{"compound": "beta-brass (CuZn)", "space_group": "Pm-3m", "method": "r2SCAN meta-GGA", "elastic stiffness constant C33 [GPa]": 147, "elastic stiffness constant C44 [GPa]": 98.0, "elastic stiffness constant C66 [GPa]": 98.0, "expt.": "C44 82.2 GPa (beta-brass, single crystal, 298 K, ultrasonic pulsing)"}
{"compound": "α-CaF₂", "method": "optB88-vdW", "bulk modulus B0 [GPa]": 86, "expt.": "bulk modulus 82.71 GPa (single crystal)"}
{"compound": "B2 ScAl", "space_group": "#221", "method": "DFT (PBEsol)", "cell length a [Å]": 3.346, "expt.": "a = 3.388 Å"}
{"compound": "akimotoite (MgSiO₃)", "method": "MS2", "cell length a [Å]": 4.731, "lattice parameter c [Å]": 13.539, "expt.": "a = 4.72, c = 13.52 Å (ilmenite)"}
{"compound": "AuTeI", "space_group": "#14", "method": "AM05", "remark": "it relaxed far from the starting structure", "formation energy [eV/atom]": -0.12}
{"compound": "UO", "space_group": "#225", "method": "DFT (PBEsol)", "site-resolved spin magnetic moment of U [μ_B]": 1.39}
{"compound": "orthorhombic GeS", "space_group": "#62", "method": "r2SCAN meta-GGA", "static dielectric constant κ": 15.1, "expt.": "static permittivity 25.1 (along c)"}
{"compound": "orthorhombic Bi₂WO₆", "space_group": "#29", "method": "r2SCANh", "formation energy [eV/atom]": -1.80, "expt.": "formation enthalpy -1441 kJ/mol (oxide-melt solution calorimetry)"}
{"compound": "β-pyrochlore CsOs₂O₆", "method": "r2SCAN meta-GGA", "atomic volume [Å³ per atom]": 14.6}
{"compound": "β-GaS", "space_group": "#194", "method": "rVV10", "shear modulus of a randomly oriented polycrystal [GPa]": 21.2, "Young's modulus (isotropic average) [GPa]": 53.3, "isotropic Poisson's ratio": 0.256, "elastic stiffness constant C11 [GPa]": 106, "elastic stiffness constant C12 [GPa]": 28.4, "elastic stiffness constant C13 [GPa]": 12.1, "expt.": "C11 155 GPa (β, neutron scattering), C12 35.7 GPa (single crystal), C13 14.3 GPa (single crystal)"}
{"compound": "alpha-Na₂MoO₄", "method": "r2SCAN meta-GGA", "formation energy [eV/atom]": -2.26, "expt.": "formation enthalpy -1466 kJ/mol (298 K)"}
{"compound": "Sr(OH)₂", "space_group": "#62", "method": "r2SCANh", "computed minimum direct band gap [eV]": 5.84}
{"compound": "L21 Co₂MnSn", "method": "DFT-LDA", "cell length a [Å]": 5.836, "expt.": "a = 5.985 Å (D0_3)"}
{"compound": "wittichenite BiCu₃S₃", "method": "vdW-DF-cx", "remark": "it relaxed far from the starting structure", "cell length a [Å]": 6.302, "b-axis length [Å]": 7.478, "lattice parameter c [Å]": 10.533, "expt.": "a = 6.706 Å (300 K, powder XRD, on the paper's own axes)"}
{"compound": "monoclinic Sr₂CaWO₆", "method": "r2SCAN meta-GGA", "b-axis length [Å]": 5.877, "expt.": "a = 5.77, b = 5.854 Å (powder X-ray diffraction, on the paper's own axes)"}
{"compound": "CsNbB₂O₆", "space_group": "#31", "method": "r2SCAN meta-GGA", "formation energy [eV/atom]": -2.71}
{"compound": "NaCrSi2O6", "space_group": "C2/c", "method": "BEEF-vdW", "remark": "in its own antiferromagnetic order", "net magnetization [μ_B/atom]": 0.00}
{"compound": "P2Se5", "space_group": "P21/c", "method": "BLYP", "remark": "it relaxed far from the starting structure", "cell length a [Å]": 12.286, "b-axis length [Å]": 37.417, "lattice parameter c [Å]": 11.037, "∠(a, c) [degrees]": 115.31}
{"compound": "CdCl2-type NiI₂", "space_group": "#166", "method": "DFT (PBE)", "site-resolved spin magnetic moment of Ni [μ_B]": 1.26, "expt.": "ordered moment 1.6 μB (for Ni, 4.2 K, neutron diffraction)"}
{"compound": "wurtzite-stannite Li₂CdGeS₄", "system": "r2SCAN-optimized structure", "method": "G0W0@r2SCAN, plus r2SCAN's shift by spin-orbit coupling", "computed energy gap [eV]": 4.08, "expt.": "band gap 3.15 eV"}
{"compound": "BaTm2ZnO5", "space_group": "Pnma", "method": "HSE06+D3", "ε∞": 3.96}
{"compound": "AlB2-type TaB2", "space_group": "P6/mmm", "method": "r2SCAN meta-GGA", "cell length a [Å]": 3.090, "lattice parameter c [Å]": 3.306, "expt.": "a = 3.088 Å (AlB2 type, X-ray diffraction)"}
{"compound": "2H-ZnS", "method": "revTPSS", "formation energy [eV/atom]": -0.72, "expt.": "ZnS (sphalerite, F-43m): formation enthalpy -206 kJ/mol (298 K)"}
{"compound": "Ru2TiSi", "space_group": "Fm-3m", "method": "r2SCAN meta-GGA", "formation energy [eV/atom]": -0.96}
{"compound": "BaGa₂Si₂O₈", "space_group": "#15", "method": "DFT-LDA", "atomic volume [Å³ per atom]": 14.2, "expt.": "volume 14.71 Å³/atom (diffraction)"}
{"compound": "xenotime TbPO₄", "method": "AM05, Reuss's bound, as under hydrostatic pressure", "bulk modulus B0 [GPa]": 138}
{"compound": "monazite NdPO₄", "method": "r2SCAN meta-GGA", "bulk modulus B0 [GPa]": 126, "expt.": "bulk modulus 127 GPa (polycrystal)"}
{"compound": "Ni₃S₂", "space_group": "#155", "method": "r2SCAN-L", "net magnetization [μ_B/atom]": 0.00}
{"compound": "full-Heusler Pd₂HfIn", "method": "HSE06 hybrid DFT", "formation energy [eV/atom]": -0.83}
{"compound": "D024 HfPd3", "space_group": "P63/mmc", "method": "AM05", "atomic volume [Å³ per atom]": 15.4, "expt.": "volume 15.57 Å³/atom (diffraction)"}
{"compound": "CsInCl₃", "space_group": "#87", "method": "vdW-DF3-opt2", "atomic volume [Å³ per atom]": 31.3}
{"compound": "spinel Ni₃S₄", "method": "RPBE", "formation energy [eV/atom]": -0.28, "expt.": "formation enthalpy -301.1 kJ/mol (298.15 K, assessed value in thermochemical tables)"}